First-principles data

With PBEsol, we obtain for kesterite Cu2ZnGeTe4 (-0.5% isotropic strain within the (001) plane) (remark: without LO-TO splitting) a maximum zone-center phonon frequency (no LO-TO splitting) of 213 cm-1.
Calculations on RbTlIn2Cl4 [P2/m] with PET-OMAD-S (machine-learned potential) (remark: without LO-TO splitting) yield a maximum zone-center phonon frequency (no LO-TO splitting) of 146 cm-1.
With HISS, we obtain for La3RuZn2 [P4/mmm] (-1.6% isotropic strain within the (001) plane) (remark: without LO-TO splitting) a maximum zone-center phonon frequency (no LO-TO splitting) of 145 cm-1.
Calculations on Na2AcYS4 [P2/m] (under 3 GPa pressure) with PBEsol (remark: without LO-TO splitting) yield a maximum zone-center phonon frequency (no LO-TO splitting) of 284 cm-1.
With PBEsol, we obtain for HfTaGa [Fmmm] (remark: without LO-TO splitting) a maximum zone-center phonon frequency (no LO-TO splitting) of 273 cm-1.
With PET-OMAD-S (machine-learned potential), we obtain for HfV3P2 [I4mm] (-1.5% biaxial strain in the (110) plane) (remark: without LO-TO splitting) a maximum zone-center phonon frequency (no LO-TO splitting) of 439 cm-1.
With r2SCAN, we obtain for Fe2Co [Fd-3m] (remark: doubtful; without LO-TO splitting) a maximum zone-center phonon frequency (no LO-TO splitting) of 490 cm-1.
Calculations on LiBa2AgBi2 [P-6m2] with PBEsol (remark: without LO-TO splitting) yield a maximum zone-center phonon frequency (no LO-TO splitting) of 326 cm-1.
Calculations on HfO2 [C2/m] with HSE06 (remark: without LO-TO splitting) yield a maximum zone-center phonon frequency (no LO-TO splitting) of 796 cm-1. As measured, HfO2 (P21/c) has a highest zone-centre phonon of 773 cm⁻¹ (Raman scattering).
With PBEsol, we obtain for GeTe2 [P-3m1] (same cell size and shape as PtTe2) (remark: without LO-TO splitting) a maximum zone-center phonon frequency (no LO-TO splitting) of 186 cm-1.
Calculations on KHgSb [P6_3/mmc] with PBEsol (remark: without LO-TO splitting) yield a maximum zone-center phonon frequency (no LO-TO splitting) of 137 cm-1.
Calculations on BeHgMnTe3 [Imm2] with HSE06 (remark: not the ground state; without LO-TO splitting) yield a maximum zone-center phonon frequency (no LO-TO splitting) of 437 cm-1.
Calculations on TaW3 [Immm] (+1% isotropic strain within the (001) plane) with HSE06 (remark: without LO-TO splitting) yield a maximum zone-center phonon frequency (no LO-TO splitting) of 216 cm-1.
With PBEsol, we obtain for Hf2ZrTiO8 [Cmm2] (-2.4% isotropic strain within the (001) plane) (remark: without LO-TO splitting) a maximum zone-center phonon frequency (no LO-TO splitting) of 832 cm-1.
Calculations on CsTlO2 [R3m] with PET-OMAD-S (machine-learned potential) (remark: without LO-TO splitting) yield a maximum zone-center phonon frequency (no LO-TO splitting) of 399 cm-1.
With r2SCAN, we obtain for Al3PAsSb [P3m1] (+0.8% isotropic strain within the (11-20) plane) (remark: without LO-TO splitting) a maximum zone-center phonon frequency (no LO-TO splitting) of 425 cm-1.
With PBEsol, we obtain for In2MnZnF6 [Fm-3m] (+2% biaxial strain in the (110) plane) (remark: without LO-TO splitting) a maximum zone-center phonon frequency (no LO-TO splitting) of 443 cm-1.
Calculations on GaSBr [C2/m] with PET-OMat-S+D3(BJ) (machine-learned potential) (remark: without LO-TO splitting) yield a maximum zone-center phonon frequency (no LO-TO splitting) of 353 cm-1.
With HSE06, we obtain for HfAgCu [P4/nmm] (remark: without LO-TO splitting) a maximum zone-center phonon frequency (no LO-TO splitting) of 186 cm-1.
With PET-OMat-S (machine-learned potential), we obtain for Al2WO6 [P-31m] (remark: without LO-TO splitting) a maximum zone-center phonon frequency (no LO-TO splitting) of 831 cm-1.
With PET-MAD-S 1.6 (machine-learned potential), we obtain for SnPb4Ge5 [R3m] (remark: without LO-TO splitting) a maximum zone-center phonon frequency (no LO-TO splitting) of 211 cm-1.
With PBEsol, we obtain for Mg2Y3In [P-3m1] (remark: without LO-TO splitting) a maximum zone-center phonon frequency (no LO-TO splitting) of 231 cm-1.
Calculations on Mo2WAl [P4/mmm] with LDA (remark: without LO-TO splitting) yield a maximum zone-center phonon frequency (no LO-TO splitting) of 336 cm-1.
With r2SCAN, we obtain for LaCoZnGa2 [I-4m2] (remark: without LO-TO splitting) a maximum zone-center phonon frequency (no LO-TO splitting) of 216 cm-1.
Calculations on PbSe [P3m1] with r²SCAN+rVV10 (remark: without LO-TO splitting) yield a maximum zone-center phonon frequency (no LO-TO splitting) of 127 cm-1. As measured, PbSe (Fm-3m) has a zone-centre TO phonon of 44 cm⁻¹ (300 K).
Calculations on ScAg2Al3 [P6/mmm] with PBEsol (remark: without LO-TO splitting) yield a maximum zone-center phonon frequency (no LO-TO splitting) of 470 cm-1.
Calculations on AuIn3As2Te2 [P-4m2] with PBEsol (remark: without LO-TO splitting) yield a maximum zone-center phonon frequency (no LO-TO splitting) of 207 cm-1.
With PBEsol, we obtain for PbCdSn2Sb4 [I-4] (remark: without LO-TO splitting) a maximum zone-center phonon frequency (no LO-TO splitting) of 166 cm-1.
Calculations on Ti2PdAu [Fm-3m] with PBEsol (remark: without LO-TO splitting) yield a maximum zone-center phonon frequency (no LO-TO splitting) of 210 cm-1.
With PET-OMat-S (machine-learned potential), we obtain for V4W [I4/m] (remark: without LO-TO splitting) a maximum zone-center phonon frequency (no LO-TO splitting) of 246 cm-1.
With HSE06+D3(BJ), we obtain for Nb2PtS4Se2 [P3m1] (remark: without LO-TO splitting) a maximum zone-center phonon frequency (no LO-TO splitting) of 415 cm-1.
With MACE-MPA-0 (machine-learned potential), we obtain for BaSb2O6 [P4/mmm] (remark: without LO-TO splitting) a maximum zone-center phonon frequency (no LO-TO splitting) of 897 cm-1.